Calculated properties

Crystal, Symmetry, System, expt., Theory, Volume [A^3/atom]
rock-salt NbC, Fm-3m, -, volume 11.16 Å³/atom (diffraction), PBE, 11.3
tetragonal Fe2IrNi5, #139, P = 16 GPa, -, PBE, 11.0